Calculated properties

Ni, (001) biaxial strain, ε = +0.75%
functional: DFT (r2SCAN)
density of states within about 0.2 eV of the Fermi energy: 1.328 states/eV per atom
mean Fermi speed: 3.320 10⁵ m/s
spin polarisation in the vicinity of the Fermi level: -78.00 %
largest single-site spin moment (m_max): 0.742 μB
experiment: unstrained Ni (Fm-3m): ordered moment = 0.62 μB (for Ni, neutron scattering)

cubic CsTlCl3 (space group Fm-3m)
functional: DFT (LDA)
calculated electronic band gap: 0.39 eV
experiment: CsTlCl3 (double perovskite): band gap = 2.5 eV (indirect)

GeNiSiTi (space group Pm, no. 6), uniaxially strained by +2% along [100]
functional: DFT (LDA)
density of states within about 0.2 eV of the Fermi energy: 0.587 states/eV per atom

C3CrHfW (space group P3m1, no. 156)
functional: DFT (PBEsol)
remark: doubtful: it includes the strain energy of another functional's geometry
E_form: -0.25 eV/atom

GeC3 (space group Imm2)
functional: vdW-DF
calculated electronic band gap: 0.72 eV

spinel CdGa2O4 (space group Fd-3m), -0.5% biaxial strain in the (001) plane
functional: DFT (PBEsol)
minimum optical phonon frequency ω_min at the Γ point (imaginary modes negative): 128.8 1/cm
mean electronic dielectric constant ε_∞: 4.583
polarization-averaged long-wavelength refractive index: 2.141

FeNi2 (space group I4/mmm, no. 139)
functional: DFT (LDA)
magnetization M: 1.17 μ_B/atom
experiment: FeNi2 (alloy, Fm-3m): saturation moment per atom = 1.444 μB (2 K, SQUID)

CuIn2 (space group P-3m1, no. 164)
functional: PET-OMat-S (machine-learned potential)
cell volume per atom: 21.0 Å^3/atom

Mn2Ir2SnSi (space group Pmn21), +1% biaxial strain in the (001) plane
functional: DFT (PBE)
unit cell dimension a: 4.105 Å
lattice constant b: 6.219 Å
cell parameter along the c axis: 7.509 Å
D_calc: 11.11 g/cm^3
nearest-neighbor distance averaged over all atoms: 2.516 Å
shortest Sn–neighbor distance in the first coordination shell: 2.587 Å

CaPbF4 (space group R-3m)
functional: SevenNet-l3i5 (machine-learned potential)
elastic modulus C44: 36.25 GPa
Poisson's ratio ν_H in the Hill approximation: 0.318
longitudinal sound speed in the polycrystalline material: 4.374 km/s
polycrystalline shear wave velocity: 2.257 km/s
θ_D^el: 298.9 K

AgCo (space group P-6m2, no. 187)
functional: DFT (r2SCAN)
density of states within about 0.2 eV of the Fermi energy: 0.503 states/eV per atom
mean Fermi speed: 5.513 10⁵ m/s
spin polarisation in the vicinity of the Fermi level: -48.44 %
largest single-site spin moment (m_max): 2.062 μB

Ca3FeN3 (space group P63/m, no. 176)
functional: DFT (PBEsol)
density of states within about 0.4 eV of the Fermi energy: 0.316 states/eV per atom
largest single-site spin moment (m_max): 1.701 μB

Na2O6Pt (space group R-3, no. 148), at 1.5 GPa
functional: DFT (PBE)
unit cell dimension a: 6.043 Å
cell parameter along the c axis: 9.887 Å
D_calc: 5.371 g/cm^3
nearest-neighbor distance averaged over all atoms: 1.731 Å
shortest Pt–neighbor distance in the first coordination shell: 2.028 Å
distance from platinum to the furthest atom in its first coordination sphere: 2.028 Å

CoGePtSi (space group P21/m, no. 11)
functional: DFT (PBE)
calculated electronic band gap: 0.00 eV

Ca3Mn2O7 (space group Cmcm), -1.2% uniaxial strain along [001]
functional: DFT (PBE)
distance from calcium to the furthest atom in its first coordination sphere: 2.697 Å
⟨ε_⊥⟩: 0.289 %

Al2SeS (space group P-6m2)
functional: DFT (LDA)
E_form: -0.81 eV/atom

Hf3N8Sn3 (space group Imm2, no. 44)
functional: DFT (PBEsol)
cell volume per atom: 13.2 Å^3/atom

Li4SrSe2I2 (space group P4/mmm)
functional: DFT (PBEsol)
remark: without LO-TO splitting
highest optical phonon frequency at Γ: 417 1/cm

Cr2N3V (space group R32, no. 155), using the VW2N3 cell parameters
functional: DFT (PBE)
density of states within about 0.2 eV of the Fermi energy: 0.568 states/eV per atom
spin polarisation in the vicinity of the Fermi level: 48.22 %
largest single-site spin moment (m_max): 0.947 μB
Drude ħω_p (rms average over x, y and z): 2.763 eV
unscreened plasma energy in the basal plane: 2.700 eV
unscreened plasma frequency along c: 2.885 eV

MnPdPtNi (space group Pmmm), on the lattice of MnCoPtNi
functional: DFT (PBE)
calculated electronic band gap: 0.00 eV

MgI2O6 (space group P21), +6.75% shear strain between [010] and [001]
functional: HSE06@PBE
calculated minimum vertical band gap: 4.835 eV

RhAuPb4 (space group I422)
functional: PET-OMat-S (machine-learned potential)
E_form: -0.05 eV/atom

Sr2In3As3 (space group P4mm)
functional: DFT (PBEsol)
cell volume per atom: 25.6 Å^3/atom

Nb2O5 (space group Cmmm)
functional: DFT (PBE)
calculated electronic band gap: 1.57 eV
experiment: Nb2O5 (phase not stated): band gap = 3.4 eV (n-type)